Computed values

Task: estimate the DFT (r2SCAN) result for ClKO<sub>3</sub> (Pnma) (+2.25% shear deformation between [001] and [100]) (remark: doubtful).
Answer: direction-averaged hole mass m<sub>h</sub> (harmonic mean) 9.089 m₀

Task: estimate the DFT (r2SCAN) result for Cu<sub>2</sub>Se<sub>2</sub>Tl (I4/mmm).
Answer: electronic DOS in a window of about ±0.2 eV centered on the Fermi energy 0.466 states/eV per atom

Q: What does PET-OMAD-S (machine-learned potential) give for GeSi<sub>7</sub>VW<sub>3</sub> (I4mm)?
A: The enthalpy of formation is -0.41 eV/atom.

Q: What does DFT (PBE) give for CO<sub>4</sub>Ti (P6<sub>3</sub>mc)?
A: The CBM effective mass is 2.84 m₀.

Task: estimate the DFT (r2SCAN) result for HfSi3O8 (P3m1).
Answer: cell parameter a 5.423 Å, cell length c 9.239 Å, ρ 2.757 g/cm³ and mean nearest-neighbor separation 1.633 Å

Q: What does DFT (r2SCAN) give for C<sub>3</sub>Si<sub>5</sub> (P3m1)?
A: The electronic DOS in a window of about ±0.2 eV centered on the Fermi energy is 0.169 states/eV per atom.

Task: estimate the DFT (LDA) result for H2CdO2 (P-3m1) (-2.4% biaxial strain in the (0001) plane).
Answer: average volume per atom 8.7 Å3/atom
Experimentally, unstrained H2CdO2 (Cm) has a volume of 9.85 Å³/atom (diffraction).

Task: estimate the DFT (PBE) result for Bi<sub>2</sub>S<sub>3</sub>Sb (P-3m1) (P = 1 GPa) (remark: doubtful).
Answer: density of states at the Fermi energy 0.579 states/eV per atom